EuAuAs (P63/mmc): theory against experiment

Lattice constant a. Calculations give 4.417 Å with DFT (PBEsol). In the lab it is 4.445 Å.

Band gap. Calculations give 0.00 eV with r2SCAN meta-GGA, 0.00 eV with HISS, 0.00 eV with SOGGA11, 0.00 eV with HSE06 hybrid DFT, 0.00 eV with DFT (PBEsol) and 0.00 eV with PBEsol+U+SOC. Measurements give 0 eV (metallic, no gap).

Net moment. Calculations give 2.319 μB/atom with PBEsol+U+SOC, 2.33 μB/atom with DFT (PBEsol), 2.328 μB/atom with SOGGA11, 2.329 μB/atom with HSE06 hybrid DFT, 2.332 μB/atom with HISS and 2.33 μB/atom with r2SCAN meta-GGA. Measurements give 2.4 μB (saturation moment per atom, in a saturating field, in the basal plane, 1.7 K, magnetisation isotherm).

Lattice constant c. Calculations give 7.996 Å with DFT (PBEsol). Measurements give 8.285 Å.